DFT results

compound  symmetry  measured  theory  remark  magnetic moment [μB/atom]
Ag2Mg3Ba  Cmcm  -  r²SCAN  -  0.0
GeSiS3  C2/m  -  r²SCAN+rVV10  -  0.0
RhNiHf4  F-43m  -  r²SCAN  -  0.0
AlInAu  P4/nmm  -  r²SCAN  -  0.0
Y2CaGe4O12  Cmme  -  r²SCAN  -  0.0
barium metasilicate (BaSiO3)  Pnma  -  r²SCAN  -  0.0
zirconium nickel stannide half-Heusler  -  -  r²SCAN+rVV10  -  0.0
BeHg3Se4  I-42m  -  r²SCAN+rVV10  -  0.0
GaCo4Tb  Cmmm  GaCo4Tb (alloy, P6/mmm): saturation moment per atom 0.6667 μB (4 K, magnetisation to 9 T)  r²SCAN  4f moments left out  0.0
Ag5Ba12K  Immm  -  r²SCAN  the magnetic order is undecided  0.1
Zr2ScSb  I-4  -  r²SCAN  the magnetic order is undecided  0.1
CoTc2  Cmcm  -  r²SCAN  -  0.0
AlZn2Ti2  I4/mmm  -  r²SCAN  -  0.0
AlCuGeSe4  I-4  -  r²SCAN+rVV10  -  0.0
La3P2Te  P-3m1  -  r²SCAN  -  0.0
Zr2Al3C4  P63/mmc  -  r²SCAN  -  0.0